First-principles data

* paraelectric NbLiO3: MACE-MPA-0 (machine-learned potential) volume 11.2 Å³ per atom [experimental value: volume 10.29 Å³/atom (diffraction)]
* cubic HfO2: DFT (PBE) volume 10.9 Å³ per atom [experimental value: volume 11.15 Å³/atom (diffraction)]
* Bi3Al2In (space group P3m1, #156): rVV10 volume 27.8 Å³ per atom
* Zr2CN (space group R-3m, #166), biaxial ε∥ = +1%, (0001) plane: RPBE volume 13.0 Å³ per atom
* rutile-type FeF2, +1% uniaxial deformation along [001]: SevenNet-0 (machine-learned potential) volume 12.8 Å³ per atom [experimental value: unstrained FeF2 (P42/mnm): volume 12.17 Å³/atom (diffraction)]
* Rh (space group Fm-3m, #225), under 7.5 GPa: MEAM (force field) volume 13.4 Å³ per atom [experimental value: Rh (Fm-3m) at ambient pressure: volume 13.75 Å³/atom (diffraction)]
* Lu6ZnInC2 (space group P4/mmm): PET-MAD-S 1.6 (machine-learned potential) volume 20.9 Å³ per atom
* perovskite-type Rh3LaB, under 4 GPa: DFT (PBE) volume 15.4 Å³ per atom [experimental value: Rh3LaB (Pm-3m) at ambient pressure: volume 15.27 Å³/atom (diffraction)]
* Ti2ZrPb3O9 (space group Pmm2, #25), biaxial ε∥ = -1%, (001) plane: DFT (PBEsol) volume 13.4 Å³ per atom
* zinc-blende MnTe, under 3 GPa: DFT (PBE) volume 29.9 Å³ per atom [experimental value: MnTe (P63/mmc) at ambient pressure: volume 26.62 Å³/atom (diffraction)]
* ZnRb2SeSO6 (space group R-3m, #166): r2SCAN meta-GGA volume 15.3 Å³ per atom
* cubic perovskite CsCdBr3 (space group Pm-3m): PET-OMat-S (machine-learned potential) volume 35.5 Å³ per atom [experimental value: volume 30.28 Å³/atom (diffraction)]
* PbCaTe2 (space group P4/mmm, #123), biaxial ε∥ = +1.6%, (001) plane: PET-MAD-S 1.6 (machine-learned potential) volume 34.7 Å³ per atom
* Si4Ge3C (space group P-43m), +3% uniaxial strain along [111]: SevenNet-0 (machine-learned potential) volume 18.6 Å³ per atom
* GeSi7C8 (space group R3m, #160), -2% uniaxial deformation along [0001]: PET-OMat-S+D3(BJ) (machine-learned potential) volume 10.3 Å³ per atom
* Si6C5Ge (space group Pmm2, #25): DFT (PBEsol) volume 11.6 Å³ per atom
* Al3GaN4 (space group P-4m2, #115), under 15 GPa: DFT (PBEsol) volume 10.0 Å³ per atom
* InBSb2 (space group P-4m2, #115): PET-MAD-S 1.6 (machine-learned potential) volume 25.6 Å³ per atom
* D022 Ni3Ta (space group I4/mmm, #139), under 6 GPa: DFT (PBEsol) volume 11.7 Å³ per atom [experimental value: Ni3Ta (I4/mmm) at ambient pressure: volume 12.26 Å³/atom (diffraction)]
* SnSi2Ge3 (space group P3m1), +1% biaxial strain in the (0001) plane: DFT (PBE) volume 25.1 Å³ per atom
* Na2SO4-V, biaxial ε∥ = +3%, (001) plane: WC volume 13.4 Å³ per atom [experimental value: unstrained Na2SO4 (Fddd): volume 12.67 Å³/atom (diffraction)]
* RhCd (space group P63/mmc): DFT (PBE) volume 20.7 Å³ per atom
* anatase TiO2 (space group I41/amd), +0.5% uniaxial strain along [110]: CHGNet 0.3.0 (machine-learned potential) volume 11.7 Å³ per atom [experimental value: unstrained TiO2 (I41/amd): volume 11.35 Å³/atom (298 K, diffraction)]
* SnHf3O8 (space group Fmm2, #42): DFT (PBEsol) volume 11.0 Å³ per atom